Relaxed structures from a DFT study of interstitial Pd in Sb2Se3 (Pnma)

They can include metastable forms and reference structures, such as a clean host or a free molecule. Learned potentials proposed many of the starting structures, and made any amorphous part.

A periodic cell (PdSb48Se72, charge +3, atomic moments summing to 0.8 μB), relaxed in r2SCAN+rVV10:
121
Lattice="0 11.9659 11.609 0 11.9659 -11.609 -12.0115 0 11.609" pbc="T T T"
Se -0.627 10.95 -7.305
Se -0.623 14.957 -7.279
Sb -1.763 8.961 -5.343
Sb -1.752 12.966 -5.324
Sb -6.242 10.926 -4.076
Se -2.497 6.975 -3.557
Se -2.537 10.94 -3.556
Se -2.532 14.973 -3.56
Sb -0.362 2.957 -2.071
Sb -0.352 6.941 -1.93
Sb -0.363 10.953 -1.947
Sb -0.355 14.946 -1.946
Sb -0.348 18.963 -1.916
Se -5.289 12.974 -1.688
Se -5.394 9.023 -1.495
Se -5.377 16.904 -1.496
Sb -7.759 12.967 -1.211
Se -1.476 4.94 -0.61
Se -1.554 8.948 -0.604
Se -1.578 12.956 -0.642
Se -1.553 16.957 -0.603
Se -1.496 20.976 -0.618
Sb -7.754 8.9 -0.438
Sb -4.277 7.051 0.374
Sb -4.271 18.901 0.38
Sb -4.353 11.031 0.507
Sb -4.328 14.932 0.536
Se -10.411 11.116 0.669
Pd -8.479 12.969 1.217
Se -6.685 7.031 1.423
Se -6.77 11.003 1.591
Se -6.744 14.941 1.619
Sb -11.773 12.96 2.093
Se -3.482 5.044 2.202
Se -3.567 9.045 2.226
Se -3.481 20.884 2.214
Se -3.493 12.96 2.31
Se -3.532 16.91 2.251
Se -9.407 8.973 3.598
Se -9.503 12.952 3.559
Se -9.393 16.935 3.62
Sb -5.634 5.046 3.761
Sb -5.634 20.895 3.77
Sb -5.694 8.996 3.9
Sb -5.654 12.975 3.919
Sb -5.678 16.944 3.893
Se -0.592 6.928 4.223
Se -0.607 18.969 4.23
Se -0.638 10.953 4.287
Se -0.633 14.956 4.277
Se -4.484 3.028 5.108
Se -4.492 22.911 5.119
Se -4.448 7.005 5.164
Se -4.462 10.954 5.224
Se -4.457 14.982 5.227
Se -4.447 18.943 5.183
Sb -10.249 6.918 5.321
Sb -10.241 19.004 5.329
Sb -10.308 10.863 5.449
Sb -10.309 15.048 5.488
Sb -1.722 8.96 6.239
Sb -1.72 12.948 6.165
Sb -1.724 16.941 6.226
Se -7.483 0.982 6.286
Sb -1.76 4.997 6.268
Se -7.543 5.02 6.378
Se -7.533 12.951 6.442
Se -7.551 20.886 6.385
Se -7.531 8.964 6.462
Se -7.524 16.932 6.46
Se -11.35 4.988 7.262
Se -11.344 8.961 7.256
Se -11.388 12.955 7.337
Se -11.349 16.954 7.271
Sb -6.234 3.006 7.52
Sb -6.335 6.966 7.808
Sb -6.343 10.967 7.802
Sb -6.338 14.928 7.807
Sb -6.341 18.931 7.806
Se -2.511 10.948 8.004
Se -2.516 14.963 8.006
Se -2.498 6.97 8.059
Se -8.562 3.059 9.096
Se -8.567 22.871 9.109
Se -8.53 6.977 9.35
Se -8.529 14.932 9.35
Se -8.528 10.977 9.354
Se -8.53 18.932 9.351
Sb -0.358 10.983 9.553
Se -5.36 8.962 10.116
Se -5.354 12.956 10.131
Se -5.362 16.958 10.111
Se -1.533 12.961 10.942
Sb -7.757 8.988 11.149
Sb -7.757 16.913 11.149
Sb -7.734 5.049 11.171
Sb -7.752 12.953 11.163
Sb -4.246 10.954 12.028
Sb -4.242 14.978 12.022
Se -10.457 6.96 12.247
Se -10.49 10.958 12.2
Se -10.485 14.944 12.201
Se -10.461 18.951 12.237
Se -10.384 2.816 12.279
Se -6.678 6.923 13.038
Se -6.627 10.951 13.102
Se -6.622 14.969 13.1
Sb -11.664 8.97 13.574
Sb -11.67 12.959 13.56
Sb -11.661 16.95 13.572
Sb -11.53 4.978 13.695
Sb -11.556 20.944 13.681
Se -3.454 12.962 13.832
Se -9.468 8.991 15.125
Se -9.488 12.956 15.113
Se -9.465 16.92 15.118
Sb -5.671 12.97 15.3
Sb -10.253 10.975 16.926
Sb -10.25 14.952 16.921
Se -11.348 8.964 18.884
Se -11.375 12.954 18.87

A periodic cell (PdSb48Se72, charge +2), relaxed in r2SCAN+rVV10:
121
Lattice="0 11.9659 11.609 0 11.9659 -11.609 -12.0115 0 11.609" pbc="T T T"
Se -0.659 10.861 -7.283
Se -0.597 14.872 -7.314
Sb -1.787 8.813 -5.315
Sb -1.738 12.838 -5.333
Sb -6.244 11.052 -4.048
Se -2.522 14.93 -3.588
Se -2.508 6.908 -3.495
Se -2.548 10.9 -3.54
Sb -0.362 2.875 -2.116
Sb -0.37 10.902 -1.956
Sb -0.349 14.88 -1.992
Sb -0.337 18.875 -1.979
Sb -0.34 6.877 -1.893
Se -5.289 13.112 -1.646
Se -5.387 9.144 -1.482
Se -5.336 17.02 -1.48
Sb -7.764 13.083 -1.124
Se -1.443 4.847 -0.596
Se -1.545 8.905 -0.584
Se -1.57 12.922 -0.647
Se -1.533 16.897 -0.641
Se -1.554 20.829 -0.633
Sb -7.772 9.044 -0.451
Sb -4.296 7.21 0.397
Sb -4.246 19.096 0.383
Sb -4.397 11.194 0.471
Sb -4.17 15.134 0.594
Se -10.545 10.798 0.664
Pd -8.421 13.137 1.29
Se -6.705 7.131 1.432
Se -6.831 11.155 1.567
Se -6.523 15.158 1.695
Sb -11.726 12.796 2.07
Se -3.487 5.152 2.213
Se -3.607 9.171 2.224
Se -3.478 21.031 2.227
Se -3.464 13.053 2.32
Se -3.383 17.105 2.299
Se -9.549 8.833 3.576
Se -9.488 12.838 3.558
Se -9.334 16.845 3.596
Sb -5.648 5.127 3.773
Sb -5.607 17.016 3.791
Sb -5.611 21.004 3.836
Sb -5.725 9.074 3.912
Sb -5.639 13.062 3.905
Se -0.539 6.838 4.144
Se -0.636 10.912 4.272
Se -0.675 14.893 4.34
Se -0.691 18.832 4.373
Se -4.49 3.124 5.122
Se -4.483 23.044 5.148
Se -4.456 7.099 5.157
Se -4.469 11.02 5.228
Se -4.449 15.051 5.218
Se -4.412 19.099 5.236
Sb -10.28 6.831 5.333
Sb -10.221 18.912 5.333
Sb -10.263 14.908 5.425
Sb -10.34 10.702 5.469
Sb -1.724 4.883 6.221
Sb -1.731 12.875 6.198
Sb -1.753 16.868 6.243
Se -7.505 1.091 6.323
Sb -1.736 8.918 6.289
Se -7.548 5.12 6.392
Se -7.532 13.039 6.445
Se -7.509 17.045 6.449
Se -7.542 21.002 6.396
Se -7.546 9.048 6.474
Se -11.325 16.892 7.237
Se -11.402 4.885 7.346
Se -11.357 8.891 7.317
Se -11.371 12.884 7.33
Sb -6.279 3.113 7.587
Sb -6.346 7.052 7.84
Sb -6.338 11.058 7.794
Sb -6.341 15.032 7.807
Sb -6.306 19.03 7.755
Se -2.5 6.898 8.034
Se -2.499 10.841 8.045
Se -2.549 14.845 8.056
Se -8.564 3.158 9.14
Se -8.565 22.982 9.151
Se -8.528 15.03 9.344
Se -8.519 19.036 9.33
Se -8.508 7.043 9.411
Se -8.526 11.059 9.36
Sb -0.334 10.883 9.674
Se -5.36 9.057 10.129
Se -5.353 13.061 10.111
Se -5.352 17.052 10.1
Se -1.525 12.85 10.966
Sb -7.755 17.061 11.118
Sb -7.761 9.107 11.161
Sb -7.734 13.058 11.168
Sb -7.661 5.146 11.263
Sb -4.244 11.128 12.046
Sb -4.245 15.152 12.023
Se -10.49 10.95 12.205
Se -10.485 14.907 12.198
Se -10.482 18.863 12.218
Se -10.337 2.669 12.286
Se -10.452 6.921 12.268
Se -6.639 7.055 13.078
Se -6.629 11.072 13.111
Se -6.62 15.069 13.104
Sb -11.68 16.875 13.53
Sb -11.649 8.927 13.588
Sb -11.675 12.912 13.572
Sb -11.736 20.805 13.581
Sb -11.516 4.923 13.756
Se -3.448 13.076 13.846
Se -9.444 8.955 15.118
Se -9.498 12.937 15.127
Se -9.515 16.86 15.144
Sb -5.673 13.086 15.297
Sb -10.255 10.898 16.907
Sb -10.288 14.872 16.975
Se -11.321 8.877 18.837
Se -11.384 12.867 18.904

A periodic cell (PdSb48Se72, charge +4), relaxed in r2SCAN+rVV10:
121
Lattice="0 11.9659 11.609 0 11.9659 -11.609 -12.0115 0 11.609" pbc="T T T"
Se -0.617 10.952 -7.276
Se -0.615 14.963 -7.261
Sb -1.768 8.98 -5.292
Sb -1.752 12.965 -5.302
Sb -6.237 10.933 -4.105
Se -2.502 6.978 -3.509
Se -2.542 10.938 -3.54
Se -2.541 14.975 -3.541
Sb -0.337 2.949 -2.062
Sb -0.339 6.939 -1.885
Sb -0.351 10.953 -1.908
Sb -0.348 14.953 -1.905
Sb -0.335 18.974 -1.879
Se -5.333 12.964 -1.722
Se -5.409 9.037 -1.493
Se -5.411 16.885 -1.499
Sb -7.806 12.959 -1.281
Se -1.453 4.907 -0.594
Se -1.568 8.95 -0.593
Se -1.609 12.954 -0.647
Se -1.566 16.958 -0.593
Se -1.461 21.003 -0.593
Sb -7.78 8.898 -0.456
Sb -4.302 7.077 0.377
Sb -4.304 18.853 0.374
Sb -4.394 11.049 0.522
Sb -4.391 14.881 0.537
Se -10.33 11.211 0.693
Pd -8.483 12.965 1.185
Se -6.704 7.048 1.438
Se -6.83 11.033 1.615
Se -6.827 14.895 1.627
Sb -11.766 12.961 2.137
Se -3.473 5.069 2.21
Se -3.601 9.076 2.232
Se -3.599 16.853 2.236
Se -3.479 20.851 2.207
Se -3.528 12.961 2.328
Se -9.358 8.985 3.626
Se -9.491 12.963 3.582
Se -9.359 16.935 3.636
Sb -5.632 5.044 3.75
Sb -5.632 20.879 3.758
Sb -5.703 8.996 3.962
Sb -5.684 12.963 3.971
Sb -5.701 16.928 3.964
Se -0.563 19.02 4.136
Se -0.569 6.899 4.155
Se -0.649 10.947 4.298
Se -0.649 14.964 4.292
Se -4.486 3.031 5.107
Se -4.484 22.884 5.11
Se -4.441 7.016 5.174
Se -4.442 18.909 5.181
Sb -10.227 6.905 5.312
Se -4.455 10.955 5.253
Se -4.456 14.964 5.253
Sb -10.23 19.016 5.317
Sb -10.304 10.87 5.505
Sb -10.302 15.052 5.519
Sb -1.687 12.949 6.111
Sb -1.763 4.975 6.317
Sb -1.744 8.974 6.321
Sb -1.755 16.927 6.311
Se -7.551 5.04 6.375
Se -7.55 20.871 6.382
Se -7.526 8.977 6.489
Se -7.528 12.958 6.474
Se -7.524 16.938 6.492
Se -11.349 5.002 7.254
Se -11.338 8.944 7.276
Se -11.335 16.972 7.284
Se -11.381 12.955 7.35
Sb -6.235 3.012 7.493
Sb -6.335 6.966 7.819
Sb -6.337 10.978 7.847
Sb -6.337 18.939 7.824
Sb -6.334 14.931 7.853
Se -2.507 10.949 8.025
Se -2.508 14.968 8.026
Se -2.506 6.965 8.106
Se -8.593 3.071 9.057
Se -8.593 22.841 9.067
Se -8.54 6.995 9.355
Se -8.533 10.979 9.375
Se -8.528 14.937 9.377
Se -8.543 18.92 9.357
Sb -0.338 10.99 9.552
Se -5.371 8.955 10.129
Se -5.346 12.959 10.141
Se -5.366 16.956 10.13
Se -1.535 12.958 10.917
Sb -7.782 5.048 11.142
Sb -7.76 8.98 11.181
Sb -7.745 12.952 11.165
Sb -7.755 16.934 11.181
Sb -4.235 10.931 12.043
Sb -4.23 14.993 12.043
Se -10.506 10.982 12.193
Se -10.502 14.924 12.19
Se -10.333 2.76 12.305
Se -10.483 6.976 12.271
Se -10.491 18.941 12.269
Se -6.705 6.901 13.039
Se -6.61 10.942 13.131
Se -6.605 14.974 13.131
Sb -11.679 8.983 13.577
Sb -11.696 12.956 13.568
Sb -11.678 16.93 13.569
Sb -11.539 5.029 13.807
Se -3.43 12.957 13.84
Sb -11.55 20.889 13.82
Se -9.469 9.012 15.109
Se -9.496 12.954 15.098
Se -9.47 16.9 15.108
Sb -5.661 12.96 15.274
Sb -10.249 10.979 16.917
Sb -10.253 14.942 16.918
Se -7.49 12.954 17.884
Se -11.342 8.948 18.88
Se -11.372 12.956 18.868

A periodic cell (PdSb48Se72), relaxed in r2SCAN+rVV10:
121
Lattice="0 11.9659 11.609 0 11.9659 -11.609 -12.0115 0 11.609" pbc="T T T"
Se -0.632 10.984 -7.307
Se -0.632 14.96 -7.302
Sb -1.733 8.983 -5.361
Sb -1.733 12.967 -5.36
Sb -6.339 10.959 -3.8
Se -2.525 10.978 -3.552
Se -2.54 7.02 -3.543
Se -2.515 14.96 -3.545
Se -8.521 10.97 -2.246
Sb -0.37 7.039 -1.958
Sb -0.362 10.991 -1.969
Sb -0.342 14.959 -1.977
Sb -0.367 18.93 -1.966
Sb -0.387 3 -1.775
Se -5.364 8.973 -1.485
Se -5.359 12.956 -1.473
Se -5.355 16.965 -1.473
Se -1.591 5.122 -0.573
Se -1.563 9.048 -0.595
Se -1.533 12.984 -0.612
Se -1.535 16.934 -0.609
Se -1.566 20.869 -0.593
Sb -7.745 8.962 -0.435
Sb -7.737 12.928 -0.416
Sb -4.257 6.987 0.456
Sb -4.251 10.972 0.458
Sb -4.262 14.964 0.461
Sb -4.247 18.959 0.455
Se -10.473 10.975 0.626
Se -6.65 6.982 1.51
Se -6.64 10.964 1.505
Se -6.642 14.96 1.514
Sb -11.66 12.953 2.004
Se -3.484 4.995 2.261
Se -3.478 8.978 2.271
Se -3.474 12.966 2.265
Se -3.472 16.958 2.263
Se -3.476 20.95 2.267
Se -9.471 9.017 3.524
Se -9.471 12.978 3.545
Se -9.477 16.945 3.548
Sb -5.65 5.005 3.826
Sb -5.651 8.985 3.834
Sb -5.649 12.972 3.832
Sb -5.647 16.96 3.827
Sb -5.646 20.943 3.831
Se -0.633 6.972 4.303
Se -0.621 10.962 4.311
Se -0.618 18.959 4.306
Se -0.572 14.958 4.4
Se -4.452 2.997 5.17
Se -4.463 6.991 5.187
Se -4.465 10.971 5.191
Se -4.464 14.963 5.181
Se -4.462 18.953 5.189
Se -4.457 22.931 5.186
Sb -10.235 7.053 5.333
Sb -10.259 10.991 5.356
Sb -10.261 14.959 5.363
Sb -10.26 18.927 5.359
Sb -1.734 8.972 6.25
Sb -1.735 4.987 6.251
Sb -1.769 12.976 6.29
Sb -1.758 16.948 6.289
Se -7.498 1.005 6.443
Se -7.498 4.982 6.444
Se -7.536 8.974 6.448
Se -7.538 12.968 6.442
Se -7.538 16.952 6.44
Se -7.535 20.942 6.446
Se -11.355 9.007 7.289
Se -11.36 12.971 7.296
Se -11.36 16.949 7.293
Se -11.385 5.226 7.35
Sb -6.26 2.99 7.746
Sb -6.338 6.984 7.812
Sb -6.357 10.97 7.8
Sb -6.352 14.958 7.802
Sb -6.357 18.942 7.801
Pd -10.544 2.975 7.997
Se -2.529 6.973 8.058
Se -2.548 10.934 8.068
Se -2.511 14.964 8.082
Se -8.432 2.993 9.37
Se -8.521 6.982 9.365
Se -8.532 10.973 9.365
Se -8.525 14.958 9.367
Se -8.533 18.944 9.364
Sb -0.367 10.916 9.635
Se -5.36 8.983 10.126
Se -5.363 12.969 10.127
Se -5.365 16.954 10.132
Se -1.579 12.849 11.02
Sb -7.733 5.019 11.196
Sb -7.743 8.983 11.175
Sb -7.748 12.961 11.177
Sb -7.75 16.952 11.178
Sb -4.256 10.979 12.064
Sb -4.263 14.964 12.06
Se -10.475 6.985 12.237
Se -10.479 10.977 12.244
Se -10.482 18.946 12.24
Se -10.485 3 12.26
Se -10.464 14.96 12.253
Se -6.638 6.99 13.113
Se -6.646 10.973 13.118
Se -6.641 14.961 13.113
Sb -11.666 5.011 13.615
Sb -11.665 8.978 13.596
Sb -11.655 12.966 13.605
Sb -11.658 16.959 13.598
Sb -11.667 20.95 13.589
Se -3.477 12.967 13.871
Se -9.468 8.939 15.135
Se -9.455 12.919 15.14
Se -9.453 17.008 15.128
Sb -5.645 12.959 15.437
Sb -10.237 10.902 16.944
Sb -10.128 14.973 16.899
Se -11.36 8.948 18.905
Se -11.401 12.715 18.97

A periodic cell (PdSb48Se72, charge +1, atomic moments summing to 0.8 μB), relaxed in r2SCAN+rVV10:
121
Lattice="0 11.9659 11.609 0 11.9659 -11.609 -12.0115 0 11.609" pbc="T T T"
Se -0.662 10.914 -7.284
Se -0.628 14.932 -7.29
Sb -1.746 12.904 -5.351
Sb -1.776 8.878 -5.325
Sb -6.277 11.061 -3.993
Se -2.537 14.954 -3.572
Se -2.515 6.934 -3.518
Se -2.546 10.941 -3.546
Sb -0.353 2.947 -2.071
Sb -0.374 10.94 -1.971
Sb -0.365 14.927 -2
Sb -0.346 18.923 -2.006
Sb -0.343 6.937 -1.935
Se -5.348 13.121 -1.668
Se -5.382 9.149 -1.502
Sb -7.846 13.093 -1.093
Se -1.471 4.918 -0.607
Se -1.54 8.939 -0.598
Se -1.558 12.948 -0.636
Se -1.533 16.941 -0.644
Se -1.538 20.903 -0.637
Sb -7.763 9.073 -0.468
Sb -4.279 7.2 0.4
Sb -4.246 19.115 0.375
Sb -4.378 11.191 0.465
Sb -4.211 15.147 0.516
Se -10.503 10.901 0.669
Se -6.682 7.147 1.437
Pd -8.342 13.292 1.369
Se -6.771 11.169 1.569
Se -6.551 15.213 1.658
Sb -11.727 12.87 2.042
Se -3.473 5.166 2.21
Se -3.544 9.178 2.218
Se -3.471 21.048 2.212
Se -3.468 13.095 2.281
Se -3.416 17.115 2.251
Se -9.53 8.914 3.562
Se -9.537 12.9 3.611
Se -9.407 16.908 3.596
Sb -5.637 5.154 3.781
Sb -5.696 9.129 3.836
Sb -5.615 17.056 3.79
Sb -5.612 21.034 3.832
Sb -5.63 13.106 3.866
Se -0.608 6.937 4.262
Se -0.637 10.952 4.281
Se -0.648 14.937 4.311
Se -0.673 18.892 4.344
Se -4.474 3.14 5.121
Se -4.447 7.137 5.142
Se -4.465 23.06 5.14
Se -4.461 11.073 5.195
Se -4.443 15.098 5.201
Se -4.4 19.112 5.207
Sb -10.273 6.906 5.335
Sb -10.322 10.801 5.442
Sb -10.28 14.931 5.422
Sb -10.256 18.939 5.36
Sb -1.738 4.943 6.231
Sb -1.726 8.942 6.247
Sb -1.736 12.915 6.227
Sb -1.738 16.911 6.227
Se -7.499 1.113 6.34
Se -7.525 5.166 6.354
Se -7.544 9.1 6.443
Se -7.534 13.089 6.43
Se -7.52 17.065 6.438
Se -7.514 21 6.356
Se -11.382 4.942 7.321
Se -11.37 8.931 7.321
Se -11.383 12.924 7.329
Se -11.363 16.94 7.291
Sb -6.299 3.143 7.629
Sb -6.308 19.045 7.746
Sb -6.335 7.104 7.778
Sb -6.348 11.099 7.781
Sb -6.345 15.068 7.799
Se -2.519 6.964 8.039
Se -2.506 10.927 8.048
Se -2.532 14.907 8.055
Se -8.581 3.22 9.112
Se -8.578 22.928 9.106
Se -8.529 15.067 9.344
Se -8.504 19.059 9.332
Se -8.505 7.095 9.366
Se -8.524 11.1 9.353
Sb -0.342 10.941 9.641
Se -5.343 5.087 10.093
Se -5.358 9.102 10.104
Se -5.354 13.089 10.11
Se -5.348 17.082 10.103
Se -1.509 12.928 10.982
Sb -7.744 17.073 11.131
Sb -7.689 5.179 11.194
Sb -7.751 9.13 11.151
Sb -7.733 13.092 11.17
Sb -4.245 11.13 12.034
Sb -4.243 15.149 12.026
Se -10.487 10.955 12.22
Se -10.478 14.943 12.212
Se -10.474 18.919 12.214
Se -10.376 2.835 12.308
Se -10.451 6.953 12.254
Se -6.645 7.085 13.047
Se -6.63 11.095 13.094
Se -6.621 15.091 13.1
Sb -11.654 8.952 13.598
Sb -11.665 12.946 13.572
Sb -11.664 16.925 13.556
Sb -11.707 20.878 13.562
Sb -11.555 4.94 13.666
Se -3.457 13.097 13.84
Se -9.461 8.96 15.137
Se -9.491 12.96 15.136
Se -9.496 16.922 15.141
Sb -5.659 13.101 15.337
Sb -10.259 10.935 16.923
Sb -10.275 14.921 16.967
Se -11.342 8.948 18.884
Se -11.369 12.928 18.896

A periodic cell (PdSb48Se72, charge +3, atomic moments summing to 0.7 μB), relaxed in r2SCAN+rVV10:
121
Lattice="0 11.9659 11.609 0 11.9659 -11.609 -12.0115 0 11.609" pbc="T T T"
Se -0.631 10.952 -7.298
Se -0.625 14.957 -7.282
Sb -1.759 8.953 -5.341
Sb -1.748 12.967 -5.321
Sb -6.236 10.939 -4.079
Se -2.534 10.936 -3.559
Se -2.539 14.973 -3.554
Se -2.497 6.974 -3.547
Sb -0.355 2.957 -2.068
Sb -0.354 14.945 -1.95
Sb -0.349 6.944 -1.925
Sb -0.361 10.956 -1.947
Sb -0.343 18.965 -1.915
Se -5.291 12.97 -1.685
Se -5.39 9.025 -1.497
Se -5.377 16.907 -1.499
Sb -7.76 12.965 -1.21
Se -1.477 4.932 -0.616
Se -1.557 8.948 -0.607
Se -1.579 12.955 -0.642
Se -1.552 16.955 -0.61
Se -1.492 20.976 -0.618
Sb -7.756 8.904 -0.441
Sb -4.283 7.047 0.376
Sb -4.273 18.899 0.38
Sb -4.353 11.027 0.513
Sb -4.328 14.929 0.531
Se -10.414 11.114 0.667
Pd -8.479 12.971 1.216
Se -6.689 7.034 1.429
Se -6.775 11.003 1.591
Se -6.739 14.944 1.613
Sb -11.775 12.954 2.097
Se -3.473 5.046 2.206
Se -3.558 9.038 2.233
Se -3.535 16.905 2.248
Se -3.48 20.886 2.214
Se -3.493 12.965 2.312
Se -9.41 8.968 3.59
Se -9.5 12.96 3.557
Se -9.389 16.936 3.609
Sb -5.63 5.038 3.759
Sb -5.635 20.89 3.772
Sb -5.693 8.995 3.899
Sb -5.662 12.967 3.914
Sb -5.68 16.936 3.897
Se -0.592 6.929 4.225
Se -0.6 18.973 4.223
Se -0.635 10.951 4.281
Se -0.636 14.958 4.279
Se -4.478 3.018 5.107
Se -4.477 22.904 5.11
Se -4.443 7.004 5.162
Se -4.459 10.951 5.222
Se -4.456 14.968 5.222
Se -4.444 18.933 5.178
Sb -10.251 6.918 5.327
Sb -10.237 19.002 5.325
Sb -10.306 10.859 5.449
Sb -10.307 15.051 5.484
Sb -1.723 8.969 6.245
Sb -1.716 12.947 6.162
Sb -1.724 16.947 6.228
Se -7.491 0.996 6.298
Sb -1.758 4.991 6.27
Se -7.545 5.024 6.382
Se -7.535 12.957 6.442
Se -7.548 20.894 6.39
Se -7.531 8.973 6.462
Se -7.527 16.941 6.466
Se -11.352 4.983 7.265
Se -11.344 8.96 7.264
Se -11.383 12.953 7.338
Se -11.345 16.959 7.273
Sb -6.232 3.013 7.525
Sb -6.334 6.973 7.805
Sb -6.34 10.976 7.803
Sb -6.339 14.934 7.807
Sb -6.336 18.937 7.808
Se -2.516 10.949 8.017
Se -2.51 14.965 8.011
Se -2.495 6.971 8.064
Se -8.567 3.054 9.095
Se -8.574 22.874 9.099
Se -8.532 10.973 9.349
Se -8.537 18.937 9.346
Se -8.524 6.975 9.352
Se -8.528 14.938 9.352
Sb -0.351 10.982 9.551
Se -5.362 8.961 10.111
Se -5.351 12.96 10.127
Se -5.363 16.953 10.107
Se -1.535 12.956 10.932
Sb -7.759 16.926 11.148
Sb -7.738 5.043 11.174
Sb -7.759 8.99 11.151
Sb -7.749 12.952 11.157
Sb -4.247 10.953 12.028
Sb -4.24 14.98 12.025
Se -10.458 6.958 12.248
Se -10.493 10.966 12.2
Se -10.492 14.943 12.196
Se -10.468 18.956 12.242
Se -10.385 2.81 12.276
Se -6.68 6.925 13.04
Se -6.625 10.951 13.107
Se -6.622 14.969 13.1
Sb -11.666 8.967 13.571
Sb -11.672 12.96 13.563
Sb -11.667 16.946 13.572
Sb -11.537 4.974 13.698
Sb -11.567 20.949 13.681
Se -3.446 12.961 13.838
Se -9.472 8.995 15.121
Se -9.486 12.952 15.109
Se -9.471 16.924 15.118
Sb -5.674 12.963 15.297
Sb -10.254 10.974 16.929
Sb -10.253 14.947 16.92
Se -11.348 8.956 18.88
Se -11.376 12.957 18.875

A periodic cell (PdSb48Se72, charge -2), relaxed in r2SCAN+rVV10:
121
Lattice="0 11.9659 11.609 0 11.9659 -11.609 -12.0115 0 11.609" pbc="T T T"
Se -0.657 10.937 -7.308
Se -0.621 14.957 -7.337
Sb -1.756 8.91 -5.394
Sb -1.74 12.878 -5.407
Sb -6.351 10.986 -3.756
Se -2.502 10.968 -3.578
Se -2.549 14.954 -3.626
Se -2.585 7.063 -3.489
Se -8.554 10.975 -2.256
Sb -0.284 14.957 -2.301
Sb -0.366 6.931 -2.055
Sb -0.4 2.985 -2
Sb -0.246 10.862 -2.026
Sb -0.246 19.054 -2.013
Se -5.358 12.916 -1.578
Se -5.351 8.95 -1.519
Se -1.501 12.942 -0.813
Se -1.505 16.97 -0.812
Se -1.538 5.02 -0.592
Se -1.549 9.027 -0.616
Se -1.558 20.886 -0.607
Sb -7.84 8.886 -0.476
Sb -7.689 12.943 -0.436
Sb -4.318 10.817 0.264
Sb -4.323 19.084 0.273
Sb -4.259 6.923 0.444
Se -10.458 11.009 0.632
Sb -3.911 14.959 0.592
Se -6.68 6.943 1.436
Se -6.625 10.962 1.476
Sb -0.036 13.228 1.512
Se -6.476 14.955 1.506
Sb -0.052 16.687 1.514
Sb -11.663 12.975 1.983
Se -3.511 8.931 2.2
Se -3.521 20.974 2.201
Se -3.527 4.96 2.251
Se -3.448 12.87 2.302
Se -3.453 17.043 2.306
Pd -1.794 14.951 2.39
Se -9.524 8.866 3.506
Se -9.483 12.93 3.545
Se -9.484 16.988 3.541
Sb -5.709 4.981 3.848
Sb -5.678 8.954 3.795
Sb -5.701 12.973 3.75
Sb -5.707 16.933 3.754
Sb -5.685 20.963 3.801
Se -0.662 7.012 4.301
Se -0.741 11.062 4.344
Se -0.738 18.849 4.35
Se -0.687 14.951 4.707
Se -4.488 10.931 5.124
Se -4.506 14.955 5.134
Se -4.491 18.978 5.125
Se -4.483 2.993 5.16
Sb -10.313 6.862 5.237
Se -4.481 6.956 5.153
Se -4.483 22.958 5.15
Sb -10.267 10.84 5.292
Sb -10.264 14.959 5.318
Sb -10.271 19.072 5.289
Sb -1.746 5.068 6.214
Sb -1.759 9.041 6.219
Sb -1.81 12.969 6.337
Sb -1.806 16.941 6.331
Se -7.527 0.989 6.443
Se -7.526 4.991 6.445
Se -7.544 8.965 6.394
Se -7.531 12.944 6.404
Se -7.537 16.957 6.398
Se -7.544 20.941 6.39
Se -11.379 8.927 7.257
Se -11.365 12.957 7.27
Se -11.37 16.962 7.277
Se -11.47 5.016 7.473
Sb -6.311 18.958 7.646
Sb -6.319 10.935 7.672
Sb -6.323 14.95 7.749
Sb -6.36 2.985 7.806
Sb -6.352 6.954 7.864
Se -2.504 6.981 8.034
Se -2.595 10.88 8.129
Se -2.632 14.953 8.172
Se -8.486 10.952 9.278
Se -8.509 14.947 9.27
Se -8.463 18.955 9.279
Se -8.522 2.986 9.368
Se -8.562 6.959 9.356
Sb -0.373 11.007 9.554
Se -5.359 5.019 10.034
Se -5.352 8.985 10.103
Se -5.356 12.977 10.067
Se -5.354 16.932 10.061
Se -1.54 12.924 11.019
Sb -7.845 9.039 11.138
Sb -7.737 12.956 11.11
Sb -7.731 16.926 11.112
Sb -7.692 4.974 11.168
Se -10.364 10.718 11.976
Se -10.427 14.966 12.013
Sb -4.268 14.958 12.001
Se -10.365 19.204 11.967
Sb -4.267 11.017 12.052
Se -10.472 2.993 12.248
Se -10.461 6.946 12.24
Se -6.671 14.952 13.026
Se -6.638 6.987 13.084
Se -6.684 10.998 13.053
Sb -11.689 9.008 13.371
Sb -11.684 20.911 13.369
Sb -11.667 4.978 13.596
Se -3.532 12.987 13.856
Se -9.532 9.081 15.117
Se -9.625 13.05 15.069
Se -9.628 16.858 15.072
Sb -5.708 12.975 15.454
Sb -10.319 11.087 16.844
Sb -10.105 14.956 16.84
Se -11.383 9.016 18.871
Se -11.477 12.926 19.091
